Simulation summary

| formula | symmetry | system | functional | remark | result | expt. |
|---|---|---|---|---|---|---|
| tetragonal SrTiPt<sub>2</sub>Al | #119 | - | r2SCAN meta-GGA | - | formation energy -0.96 eV per atom | - |
| tetragonal CaPdNiP<sub>2</sub> | #119 | +3.6% uniaxial strain along [001] | HSE06 hybrid DFT | without LO-TO splitting | highest zone-center phonon frequency 384 cm⁻¹ | - |
| trigonal Os<sub>3</sub>As<sub>2</sub> | #164 | - | HSE06 hybrid DFT | - | calculated band gap 0.00 eV | - |
| cubic barium aluminum niobate | #225 | - | G0W0+BSE | - | binding energy of the lowest direct exciton 0.990 eV; refractive index at 589 nm with excitons 2.119 | - |
| CdSc4Zr | P4/mmm | - | vdW-DF2 | - | volume 24.3 Å³ per atom | - |
| SiP | C2/m | - | rVV10 | - | volume 21.0 Å³ per atom | SiP (Cmc21): volume 20.64 Å³/atom (293 K, diffraction) |
| PbCd3Se2S2 | C2 | +1.5% shear strain between [001] and [010] | HSE06 hybrid DFT | - | calculated band gap 2.17 eV | - |
| triclinic In<sub>2</sub>IClBr<sub>4</sub> | #1 | - | HSE06+D3(BJ) | - | lowest optical phonon at the zone centre (negative if imaginary) 49.13 cm⁻¹ | - |